DFT results

gamma-P3N5 in Imm2; HSE06; calculated energy band gap: 4.13 eV [experiment: P3N5 (amorphous): optical gap = 5.1 eV (film, approximate value)]
chloroform in Pnma, #62; diffusion Monte Carlo on cohesion (with LDA's fixed nodes); E_coh (DMC): 3.07 eV atom⁻¹
wolframite-type magnesium tungsten oxide, gap: HSE06, wavelength: 589, thickness: 500; r2SCAN+U with independent particles and HSE06's gap, at 589 nm; refractive index n at 589 nm (below the direct band gap): 2.14; refractive-index anisotropy Δn at 589 nm (when below the direct energy gap): 0.111
KGa3 in I-4m2, #119; r2SCAN; cell volume per atom: 23.8 Å³ per atom [experiment: volume = 24.30 Å³/atom (diffraction)]
CaCoN in P42/mmc, #131; r2SCAN; calculated smallest direct gap: 0.20 eV
YSb3S6 in P21/m, #11, start: HSE06; GW (G0W0 from HSE06); calculated energy band gap: 1.83 eV
Na4OBr2 in I4/mmm, #139; r2SCAN; formation energy per atom: -1.63 eV atom⁻¹
(013) SrNiPdBi2 surface in P21/m, #11, no spin; r2SCAN; electron work function: 3.77 eV
potassium hexaboride in Pm-3m, #221; r2SCAN; formation energy per atom: -0.08 eV atom⁻¹
Ca2CoRu3B4 in C2, #5; r2SCAN (remark: not an altermagnet); spin polarisation of the current along its most favourable direction: 0.00 %; largest altermagnetic splitting between spin-up and spin-down bands: 0.00 eV; mean altermagnetic spin-splitting energy ⟨ΔE⟩: 0.000 eV
Ti2TaO6 in C2/m, #12; r2SCAN linear response; Curie-Weiss temperature from linear response: 349 K; spin-wave velocity vsw from linear-response theory: 11.9 km s⁻¹; mean-field Néel temperature T_N from linear-response theory: 367 K
orthorhombic SZO in Pnma, #62; G0W0 from r2SCAN (with r2SCAN's spin-orbit coupling added); calculated lowest direct G₀W₀ quasiparticle gap including SOC: 5.95 eV; calculated difference between the direct and fundamental band gaps (G0W0+SOC): 0.03 eV